Computed values

- HfSn2Te3S2Se, two-dimensional (2D) nanosheet: GGA-PBE lattice constant a 3.813 Å, lattice constant b 20.98 Å, mean distance to the nearest neighbour 2.683 Å, height between the outermost atoms 3.568 Å, shortest distance from Sn to its first shell of neighbours 2.599 Å, longest distance from Sn to its first shell of neighbours 3.087 Å
- ordered PbZr0.5Ti0.5O3 (R3m), +0.5% isotropic strain within the (0001) plane: mBJ hole mass (harmonic mean over directions) 0.758 m_e
- TaNbSe5 (Amm2): GGA-PBE volume 28.9 Å³/atom
- ordered Hg0.5Zn0.5Se (P3m1), keeping the HgZnS2 lattice: HSE calculated smallest direct gap 1.190 eV
- HfMoS4 (P-6m2), -1.5% isotropic strain within the (0001) plane: PBE+D3(BJ) energy relative to the unstrained cell 6.863 meV/atom, mean in-plane stress, positive in tension -3.746 GPa
- Al3PAs2 (P3m1): DFT-LDA hole mass (harmonic mean over directions) 0.270 m_e, shear modulus (Hill average) 43.14 GPa, Young's modulus (Hill average) 109.8 GPa, elastic constant C11 146.5 GPa, elastic constant C12 52.03 GPa
- ScNbO4 (Cmmm), under uniaxial strain of +3% in the [010] direction, other dimensions fixed: GGA-PBE energy relative to the unstrained cell 8.120 meV/atom, uniaxial stress, positive in tension 6.962 GPa
- Sc2YGaN4 (Pmmm): GGA-PBEsol calculated band gap 0.45 eV
- ZrVSe4 (Pc), +0.8% isotropic strain within the (001) plane: GGA-PBEsol lattice constant a 6.291 Å, lattice constant b 6.376 Å, lattice constant c 6.495 Å, density 5.920 g/cm³, mean distance to the nearest neighbour 2.531 Å, shortest distance from Zr to its first shell of neighbours 2.557 Å
- TiIrO4 (Cmmm), uniaxial strain ∥ [001]: +1%: GGA-PBEsol volume 10.5 Å³/atom
- CuAu-ordered GaAlAs2 (P-4m2): r²SCAN calculated band gap 1.47 eV
- TaVO5 (I4mm): GGA-PBEsol volume 17.0 Å³/atom; vs experimental value: TaVO5 (Pnma): volume 16.19 Å³/atom (diffraction)